First-principles data

crystal, space group, system, method, remark, computed band-gap energy [eV], experiment
monoclinic SiSeBr2, C2/m, -, PBE, -, 0.0, -
MgCdZn2O4, P3m1, "+2.25% uniaxial strain along [11-20], other dimensions held", PBEsol, -, 0.4, -
AlP, -, sheet, HSE06@PBE, -, 3.2, -
beta-CdH2O2, -, -, HSE06@PBE, -, 3.3, "CdH2O2 (P-3m1): band gap 4.45 eV (nanostructure, 40 nm, optical absorption)"
Fe5Ni2Pt, Pm, at 6 GPa, PBEsol, -, 0.0, -
alpha-CsSnI3, Pm-3m, +1.6% uniaxial strain along [001], r²SCAN+SOC, -, 0.2, -
rhombohedral PbSi5N8, R-3m, -, HSE06@PBE, -, 2.1, -
BiInSb2Te6, -, "sheet, +2.4% biaxial strain in its plane", PBE+D3(BJ), -, 0.5, -
La3Y3TaNbSe14, P1, -, HSE06@PBE, -, 1.6, -
rhombohedral Mg2Cu3Zn, R-3m, -, LDA, -, 0.0, -
Tl3TaSe4, I-43m, -, GW (G0W0 from PBE), -, 2.8, -
orthorhombic ordered SrZrS0.5Se2.5, Amm2, -, PBEsol, -, 0.0, -
orthorhombic NaLi2S3, Amm2, -, HSE06@PBE, -, 1.2, -
alpha-cristobalite SiO2, -, -, HSE06, -, 7.4, SiO2 (phase not stated): band gap 9.0 eV (300 K)
rhombohedral Sc4Al3N7, R-3m, R-3m order with 43% unlike pairs, PBEsol, -, 0.4, -
tetragonal ordered Hf0.5Zr0.5O2, P-4m2, -, B3LYP, -, 6.2, -
orthorhombic ordered W0.5Mo0.5O3, Pmn21, +1% biaxial strain in the (010) plane, HSE06@PBE, -, 3.2, -
monoclinic Sb2O5, P21/c, "+1.6% biaxial strain in the (100) plane, other dimensions held", r2SCAN, -, 0.8, Sb2O5 (phase not stated): band gap 3.0 eV (anodic passive film on the metal)
rhombohedral MgGeN2, R3m, -, HSEsol, -, 1.4, "MgGeN2 (Pna21): band gap 4.28 eV (film, optical transmittance)"
monoclinic ordered W0.625Mo0.375, P2, at 8 GPa, AM05, -, 0.0, -
Hf3TiN4, Pmm2, -1.5% uniaxial strain along [001], vdW-DF, -, 0.0, -
rhombohedral InGaO3, R-3, +1% biaxial strain in the (0001) plane, PBE, -, 1.4, "unstrained InGaO3 (β-Ga2O3 type, C2/m): band gap 3.3 eV (approximate)"
TiMoSe2Te2, P3m1, on the lattice of WMoSe2Te2, LDA, -, 0.0, -
Mg2HfGeO6, R3, -, r²SCAN0, -, 7.3, -
orthorhombic Ca2YTaF12, C222, on the lattice of Sr2YTaF12, PBE0@PBE, -, 8.0, -
tetragonal ordered KCaAs0.5Sb0.5, P4mm, -, LDA, -, 1.6, -
Ge3Si, P3m1, -1.5% biaxial strain in the (0001) plane, rev-vdW-DF2, -, 0.2, -
monoclinic ordered Sn0.25Ge0.75Se0.5S0.5, Pm, -, GW (G0W0 from PBE), -, 1.0, -
orthorhombic CuSbS2, Pnma, +1% uniaxial strain along [001], HSE06, -, 1.6, unstrained CuSbS2 (Pnma): band gap 1.5 eV
MgCrO2, P4/mmm, -, AM05, not the ground state, 0.0, -
tetragonal SrSbP, P4/nmm, +1.6% biaxial strain in the (001) plane, r2SCAN, -, 0.0, -
monoclinic ordered Cd0.125Hg0.25Zn0.625Te, Pm, -, GLLB-SC, -, 1.2, -